Computed values

AgSbS<sub>2</sub> (space group Pmmm) by PET-OMat-S (machine-learned potential) -> average volume per atom 25 Å^3/atom [observed: AgSbS2 (C2/c): volume 23.17 Å³/atom (diffraction)]
InGaSeTe (space group P-6m2), +1.2% uniaxial strain along [11-20] by PBE+D3 -> calculated band gap E<sub>g</sub> 0.0 eV
PbSiCl<sub>6</sub> (space group C2), +2.4% uniaxial strain along [100] by LAK -> electron band mass 1.59 m_0
Pb5SSe2Te2 (space group R3m) by GGA-PBEsol -> electron band mass 0.12 m_0
In3GaN3As (space group Amm2) by GFN1-xTB (tight binding) (remark: without LO-TO splitting) -> highest-frequency Γ mode without LO–TO splitting 448 cm^-1
SnSi<sub>3</sub>O<sub>8</sub> (space group R3m) by vdW-DF-C09 (remark: doubtful: it includes the strain energy of another functional's geometry) -> E<sub>f</sub> -2.1 eV per atom
SnSi<sub>4</sub>C (space group P3m1) by MACE-MPA-0 (machine-learned potential) (remark: doubtful: it relaxed to a cell whose proportions differ from the given one's by over 8%) -> bulk modulus B<sub>0</sub> 62 GPa
CdZn2Sb2 (space group P-3m1) by GGA-PBEsol -> electronic DOS in a window of about ±0.2 eV centered on the Fermi energy 0.239 states/eV per atom